Simulation summary

Crystal; Symmetry; System; Method; Remark; Result; measured
BiSc4S2; Cmcm, #63; -; r2SCAN; -; E_f -1.49 eV/atom; -
CoAgF6; P-1, #2; -; r2SCAN+U; -; average volume per atom 13.1 Å^3/atom; -
WMgSrBaO6; P4/nmm, #129; -; DD-r2SCANH with spin-orbit coupling; -; difference between the lowest direct and fundamental band gaps (E_dir − E_g) in DD-r2SCANH 0.00 eV; -
IrSbS; Pca21; -; DD-r2SCANH with spin-orbit coupling; -; theoretical bandgap energy 1.61 eV; -
Ge3Se4; P212121, #19; start: HSE06; derived from G0W0 from HSE06; -; G0W0 correction to the HSE06 band gap 0.40 eV; -
ordered Na0.75Li0.25S; P-6m2, #187; (10-10) slab; r2SCAN+rVV10; -; surface formation energy 0.39 J m-2; -
Sn7Fe3; Im-3m, #229; (1 1 1) slab; r2SCAN; -; WF 4.23 eV; -
Ti3HfN; Pm-3m, #221; -; r2SCAN; -; E_f -0.76 eV/atom; -
cesium tetrathioarsenate; I-43m, #217; -; AFQMC on cohesion (against r2SCAN+rVV10); -; ΔE_coh (AFQMC − DFT) -0.04 eV/atom; -
BaKI3; R3c, #161; -; r2SCAN+rVV10; -; "crystallographic density D_x 3.64 g/cm^3; energy above the lowest-energy combination of other phases 73 meV per atom; cohesive energy 3.36 eV/atom"; -
B3 beryllium sulfide; -; -; AFQMC on the volume (against r2SCAN+rVV10); -; ΔV/V (AFQMC − DFT) 0.0 %; -
Y3Ni2Si2; Pbcm; (102) surface; r2SCAN; -; WF 2.97 eV; -
vanadium monoxide; Pmmn, #59; -; r2SCAN+U; -; magnetization M 0.00 μB/atom; -
Mg3LaH8; Pm-3m, #221; (2 1 1) slab; r2SCAN; perhaps lowered by a distortion; surface formation energy 0.33 J m-2; -
ScAgSe2; P212121, #19; -; r2SCAN; -; "modulus of rigidity (G) 25 GPa; Young's modulus (Y) 66 GPa"; -
FeScSi2; Cmce, #64; -; r2SCAN; the magnetic order is undecided; "site magnetic moment (max.) 1.84 μB; volume magnetization μ_0M 0.01 T; abs(P(E_F)) 11 %; ferromagnetic stabilization energy relative to the lowest competing magnetic order -11 meV per magnetic atom"; -
Ba2GeS4; Pnma, #62; (0 0 1) slab; r2SCAN+rVV10; -; surface formation energy 0.35 J m-2; -
Sc4SiS2; Cmc21, #36; -; r2SCAN; -; incompressibility 90 GPa; -
Ir2MoTi3; Cmmm, #65; -; r2SCAN; -; E_f -0.81 eV/atom; -
corundum-type In2O3; R-3c; -; GW (G0W0 from r2SCAN); -; theoretical bandgap energy 3.04 eV; optical gap = 3.7 eV (corundum (α))
Rb2NiO2; I4/mmm; (001) surface; r2SCAN+U; -; surface formation energy 0.22 J m-2; -
AgLiO2; P21/c, #14; -; r2SCAN; -; magnetization M 0.00 μB/atom; -
Sn3FeMn2; Cmmm, #65; -; r2SCAN; -; "site magnetic moment (max.) 3.32 μB; volume magnetization μ_0M 0.00 T; abs(P(E_F)) 0.00 %; ferromagnetic stabilization energy relative to the lowest competing magnetic order -8 meV per magnetic atom"; -
ordered CdTe0.2Se0.8; P3m1, #156; -; r2SCAN+rVV10; -; average volume per atom 29.6 Å^3/atom; -
MnHf2Si2; P4/mbm, #127; -; r2SCAN; -; "site magnetic moment (max.) 3.17 μB; volume magnetization μ_0M 0.37 T; abs(P(E_F)) 27 %; ferromagnetic stabilization energy relative to the lowest competing magnetic order 62 meV per magnetic atom"; -
Fe8N; I4/mmm; -; r2SCAN; -; magnetization M 2.34 μB/atom; saturation moment per atom = 2.58 μB (α'', body-centred tetragonal, per Fe atom)
ZrHf2N4; I-42d, #122; -; HSE06; -; theoretical bandgap energy 1.77 eV; -
β-Ga2Se3; Cc; -; HSE06; -; "HSE06 bulk modulus 32 GPa; shear modulus (HSE06) 22 GPa; elastic modulus E at the HSE06 level 53 GPa"; "bulk modulus = 51 GPa (powder, high-pressure X-ray diffraction); Ga2Se3 (F-43m): Young's modulus = 60.5 GPa (Berkovich nanoindentation)"
L21 VFe2Si; -; (2 1 1) slab; r2SCAN; -; surface formation energy 2.72 J m-2; -
wurtzite manganese(II) oxide; P63mc, #186; -; PBEsol+DMFT at 600 K, paramagnetic; -; "maximum instantaneous local moment along a single axis (DMFT) 4.82 μB; largest long-time local moment (z component, paramagnetic DMFT) 4.80 μB; PM-state E_gap (DMFT) 2.2 eV"; MnO (Fm-3m): band gap = 3.6 eV
VNiGe; Pnma; (111) surface; r2SCAN; -; WF 4.76 eV; -
Ti3CO; C2/c; -; r2SCAN; -; average volume per atom 11.7 Å^3/atom; -